Simulation summary

CsAgO (I4/mmm) was studied in DFT (PBEsol), where its volume equals 26.3 Å³/atom. When it is measured, the volume is 26.96 Å³/atom (diffraction).
A Zr-for-Ti substitution (ZrTi) in TiNbSi4 (F222, #22) (16.7% Zr doping) was studied in DFT (PBE), where its unit cell dimension a equals 4.852 Å, its cell parameter along the b axis equals 8.368 Å, its unit-cell edge length c equals 8.656 Å, its mean distance between the dopant and its 14 nearest neighbours equals 2.900 Å and its volumetric strain based on volume per atom equals 1.310 %.
Within AM05, the (010) facet of Ge2NPO (Cc, #9) (slab thickness = 12.4 Å) is found to have a calculated energy gap of 1.36 eV.
The (110) facet of Fe2Ni (Cmme, #67) (slab thickness = 5.8 Å) was studied in DFT (PBEsol) (remark: doubtful: the cell's symmetry or starting geometry may have kept it from a lower structure), where its work function Φ equals 4.42 eV.
Sn substituting for Ga in PtInGa (F-43m) (1 in 8) was studied in DFT (PBE), where its average DOS within approximately ±0.4 eV of the Fermi level equals 0.450 states/eV per atom.
The (100) facet of CsLiTeO4 (I-4, #82) (slab thickness = 9.1 Å) was studied in HSE06@PBE, where its calculated energy gap equals 4.48 eV.
Cr (Im-3m) was studied in DFT (PBE) (remark: doubtful), where its unit cell dimension a equals 2.848 Å, its density ρ equals 7.478 g/cc, its mean nearest-neighbor separation equals 2.466 Å and its shortest interatomic distance equals 2.466 Å. As measured, it has a = 2.885 Å (annealed, X-ray diffraction) and a density of 7.2 g/cm³ (bcc, 293 K).
A Cd-for-Ag substitution (CdAg) in Ag3Li3Ga2 (P-6m2, #187) (substitution level 1/9) was studied in DFT (PBEsol), where its ΔE_sub equals 0.00 eV.
Within DFT-LDA, an ultrathin sheet of Ge4SSe3 is found to have a CBM depth below vacuum of 3.57 eV.
monoclinic Ga2S3 (Cc, #9) was studied in HSE06@PBE, where its calculated energy gap equals 2.60 eV. In experiments on it, the band gap is 3.05 eV (monoclinic, single crystal, 300 K, thermoreflectance).
Within DFT (r2SCAN), neutral Al on the Pt site (AlPt) in B20 PtAl (32-atom simulation cell, Pt-rich chemical potentials) (remark: doubtful: it includes the strain energy of another functional's geometry) is found to have a defect formation energy of 4.13 eV.
Within DFT (r2SCAN), the (110) facet of B2 PdCu (slab thickness = 14.7 Å) is found to have a surface energy per unit area of 1.63 J/m².